Calculated properties

Calculations on a sheet of WMoTe4 (+1% biaxial strain in its plane) with HSE06@PBE yield a calculated smallest direct gap of 1.552 eV.
Calculations on SnGe3Si2N8 (Pm) ((001) biaxial strain, ε∥ = +3.6%, ε⊥ = 0) with mBJ yield a calculated smallest direct gap of 3.007 eV.
With GW (G0W0 from PBE), we obtain for Ge2TeSe (Pmc2_1) a calculated smallest direct gap of 0.776 eV.
Calculations on lutetium silver sulfide (LuAgS2) (I4_1/amd) (biaxial ε∥ = -0.8%, (100) plane) with optB88-vdW yield a calculated smallest direct gap of 2.575 eV.
With PBE+D3, we obtain for NaLaSn2O6 (I-42m) (+2% biaxial strain in the (110) plane) a calculated smallest direct gap of 1.520 eV.
With PBE0, we obtain for SiO2 (C2) (-3% [010] uniaxial strain, lateral dimensions fixed) a calculated smallest direct gap of 8.394 eV. When unstrained SiO2 (P42/mnm) is measured, the optical gap is 8.75 eV (single crystal, 290 K, optical absorption threshold).
With SCAN, we obtain for ZB InP (biaxial ε∥ = -1%, (001) plane) a calculated smallest direct gap of 0.776 eV. When unstrained InP (zincblende, F-43m) is measured, the band gap is 1.42 eV (direct).
Calculations on potassium sodium lithium sulfide (K3NaLi4S4) (P-43m) (in the unit cell of NaAg3Li4S4) with HSE06 hybrid DFT yield a calculated smallest direct gap of 4.843 eV.
With DFT (PBE), we obtain for potassium copper silver phosphide (K4CuAgP2) (C2/m) (biaxial ε∥ = +1.5%, (100) plane) a calculated smallest direct gap of 1.267 eV.
Calculations on cesium rubidium magnesium bromide (CsRbMg2Br6) (P-6m2) (in the unit cell of CsRbMg2Cl6) with DFT-LDA (remark: doubtful: the cell isn't fully relaxed) yield a calculated smallest direct gap of 4.159 eV.
Calculations on cubic perovskite SnTiO3 (in the unit cell of PbTiO3) with r2SCAN meta-GGA yield a calculated smallest direct gap of 1.341 eV.
Calculations on barium potassium sulfide (BaK2S2) (P-3m1) (+0.5% [11-20] uniaxial strain) with WC yield a calculated smallest direct gap of 2.962 eV.
With HSE06@PBE, we obtain for HfGeO4 (R-3m) a calculated smallest direct gap of 6.166 eV.
With GW (G0W0 from PBE), we obtain for hafnium titanium oxide (HfTiO4) (I-4m2) a calculated smallest direct gap of 4.148 eV.
Calculations on In5GaTe2Se4 (P3m1) with PBE+D3(BJ) (remark: doubtful: the gap is so narrow that the bands may be crossed or inverted) yield a calculated smallest direct gap of 0.173 eV.
Calculations on polar orthorhombic HfO2 (Pca2_1) with DFT (PBEsol) yield a calculated smallest direct gap of 4.557 eV. In the lab, HfO2 (monoclinic, P21/c) shows a smallest direct gap of 5.61 eV (powder, 300 K, diffuse reflectance).